Computed values

Task: estimate the DFT-r2SCAN result for SrPb3 (Pm-3m) (+1% (111) biaxial strain).
Answer: unit-cell parameter a 5.033 Å, crystal density 9.242 g/cm^3, nearest-neighbor distance averaged over all atoms 3.539 Å, smallest first-neighbour distance of lead 3.539 Å, longest Pb bond length in the first coordination shell 3.578 Å and strain perpendicular to the (111) plane -0.649 %

Task: estimate the PET-OMat-S (machine-learned potential) result for gallium(III) selenide (Ga2Se3) (P6122) (pressurized to 4.5 GPa).
Answer: volume per atom 23.3 Å³ per atom
Experiment gives Ga2Se3 (Cc) at ambient pressure a volume of 24.56 Å³/atom (diffraction).

Q: What does DFT-PBE give for rubidium pertechnetate (RbTcO4) (I41/a) (pressurized to 3 GPa)?
A: The volume per atom is 17.8 Å³ per atom.
In experiments on RbTcO4 (I41/a) at ambient pressure, the volume is 18.70 Å³/atom (diffraction).

Task: estimate the DFT-r2SCAN result for NbO2 (I41/amd).
Answer: crystal density 5.851 g/cm^3, nearest-neighbor distance averaged over all atoms 2.008 Å, unit-cell parameter a 4.014 Å, c 8.800 Å and shortest interatomic distance involving Nb 2.008 Å
In experiments on NbO2 (I41/a), the density is 5.9 g/cm³ (X-ray).

Q: What does PET-OMat-S+D3(BJ) (machine-learned potential) give for InGaSeTe (P-6m2)?
A: The bulk modulus K is 28 GPa.

Task: estimate the MACE-MPA-0 (machine-learned potential) result for BaCaYBiO6 (F-43m).
Answer: formation enthalpy -2.44 eV atom⁻¹

Q: What does DFT-PBE give for CsSe2O6 (Fd-3m) (remark: without LO-TO splitting)?
A: The maximum zone-center phonon frequency (no LO-TO splitting) is 509 cm^-1.

Task: estimate the DFT-PBE result for zinc-blende GaSb (F-43m).
Answer: unit-cell parameter a 6.211 Å, crystal density 5.309 g/cm^3 and nearest-neighbor distance averaged over all atoms 2.689 Å
In the lab, it shows a = 6.094 Å (300 K) and a density of 5.61 g/cm³ (300 K).